Mg2CrReO6 [#146] was studied in r2SCAN+rVV10, where its volume equals 10.1 Å³ per atom.

Eu2TiO4 [I4/mmm] was studied in r2SCAN meta-GGA, where its volume equals 13.3 Å³ per atom.

RbTlSe [#12] was studied in r2SCAN+rVV10, where its volume equals 34.3 Å³ per atom.

LiPO2F2 [#12] was studied in r2SCAN meta-GGA, where its volume equals 14.9 Å³ per atom.

Y2Ni2In [#65] was studied in r2SCAN meta-GGA, where its volume equals 20.3 Å³ per atom.

Within r2SCAN+D4, C2N2S2 [#43] is found to have a volume of 20.6 Å³ per atom.

LiNiTiO4 [#74] was studied in r2SCAN+U, where its volume equals 10.1 Å³ per atom.

CsRb2Bi [#225] was studied in r2SCAN+rVV10, where its volume equals 44.8 Å³ per atom.

Experimentally, SiO2 (P42/mnm) has a volume of 7.75 Å³/atom (diffraction). Within r2SCAN meta-GGA, stishovite (SiO2) [#136] is found to have a volume of 7.8 Å³ per atom.

Within r2SCAN+rVV10, SrSO4·H2O [P32] is found to have a volume of 11.2 Å³ per atom.

Within r2SCAN meta-GGA, Na5BiUO8 [#47] is found to have a volume of 14.4 Å³ per atom.

Within DFT (PBE), RbCuS [#63] is found to have a volume of 35.2 Å³ per atom.

In the lab, AgI (P6mm) shows a volume of 34.45 Å³/atom (diffraction). AgI [#59] was studied in r2SCAN meta-GGA, where its volume equals 34.5 Å³ per atom.

Within r2SCAN+U, Cr3V2O10 [#4] is found to have a volume of 9.8 Å³ per atom.

Fe2PtGa [#216] was studied in r2SCAN meta-GGA, where its volume equals 13.3 Å³ per atom.

Measurements on LiAlSi (F-43m) find a volume of 17.38 Å³/atom (diffraction). half-Heusler LiAlSi was studied in r2SCAN meta-GGA, where its volume equals 17.2 Å³ per atom.

Lu2N2(CN2)3 [P6/mmm] was studied in r2SCAN+D3, where its volume equals 14.1 Å³ per atom.

Within r2SCAN+U+rVV10, CrTiF5 [C2/c] is found to have a volume of 13.4 Å³ per atom.

Rb2CrVF6 [P4/mmm] was studied in r2SCAN+U, where its volume equals 14.8 Å³ per atom.

Within DFT (PBE), SrCaPt [#216] is found to have a volume of 31.2 Å³ per atom.

Within r2SCAN meta-GGA, ScCo2Al [#225] is found to have a volume of 13.1 Å³ per atom.

Within r2SCAN+rVV10, BaAg2SnTe4 [I222] is found to have a volume of 33.5 Å³ per atom.

PtCd3Zn [#63] was studied in r2SCAN meta-GGA, where its volume equals 22.7 Å³ per atom.

As measured, CoSe (P63/mmc) has a volume of 15.12 Å³/atom (diffraction). Within r2SCAN+rVV10, NiAs-type CoSe [P63/mmc] is found to have a volume of 15.4 Å³ per atom.

CsCr2OS2 [#123] was studied in DFT (PBE), where its volume equals 19.8 Å³ per atom.

Within r2SCAN+U, NiTcO3 [R3c] is found to have a volume of 10.4 Å³ per atom.

Within r2SCAN+rVV10, VI2 [#62] is found to have a volume of 31.5 Å³ per atom.

Within r2SCAN meta-GGA, La3Re2N7 [#139] is found to have a volume of 13.3 Å³ per atom.

Within r2SCAN meta-GGA, KVBr3 [#14] is found to have a volume of 29.8 Å³ per atom.

Within r2SCAN+U, FeSnF4 [#79] is found to have a volume of 20.8 Å³ per atom.

CrNb3S6 [#182] was studied in r2SCAN+rVV10, where its volume equals 17.4 Å³ per atom.

BaMnGe3O9 [#188] was studied in r2SCAN+rVV10, where its volume equals 14.0 Å³ per atom.